First-principles data

PBEsol predicts that Ag2 La1 Y3 in No. 123 (+2.4% [110] uniaxial strain) has a calculated band gap of 0.00 eV.
PBEsol predicts that wurtzite InN in No. 186 has a volume of 15.5 Å³/atom. As measured, it has a volume of 15.39 Å³/atom (diffraction).
r2SCAN gives Mn4 N1 in No. 221 a net moment of 2.80 μB/atom. Experimentally, it has a saturation moment per atom of 0.234 μB (ε, 77 K).
r2SCAN predicts that NbMoO5 in P4/n (on the lattice of VMoO5) has a density of states within about 0.4 eV of the Fermi level of 0.356 states/eV per atom.
r2SCAN predicts that Cu1 La2 N3 in No. 71 has a calculated band gap of 0.00 eV.
PBEsol predicts that GdCuO2 in P63/mmc has a lattice constant a of 3.590 Å, a lattice constant c of 11.28 Å, a density of 6.668 g/cm³ and a mean distance to the nearest neighbour of 1.928 Å.
PBEsol predicts that PuPt2Si2 in P4/nmm (+1.5% biaxial strain in the (001) plane) (remark: not the ground state) has a net moment of 1.07 μB/atom.
PBEsol gives Na1 Sb1 Zn1 in No. 129 a density of states within about 0.2 eV of the Fermi level of 0.119 states/eV per atom.
MVS gives Ag1 Ca1 Sb1 in No. 62 (+1.5% (001) biaxial strain, out-of-plane dimension fixed) a calculated band gap of 0.59 eV.
PET-OMat-S (machine-learned potential) predicts that Ru3 Sn1 Zn2 in No. 164 has an elastic constant C44 of 55.63 GPa, a Poisson's ratio (Hill average) of 0.332, a longitudinal speed of sound in a polycrystal of 5.085 km/s, a transverse speed of sound in a polycrystal of 2.549 km/s and an elastic Debye temperature of 346.0 K.
PBEsol+DMFT predicts that Al2 Cu1 O4 in No. 227 (-1% [111] uniaxial strain) has a calculated band gap of 4.64 eV.
PET-MAD-S 1.6 (machine-learned potential) gives Au8Bi2Sb in C2/m a bulk modulus of 105 GPa.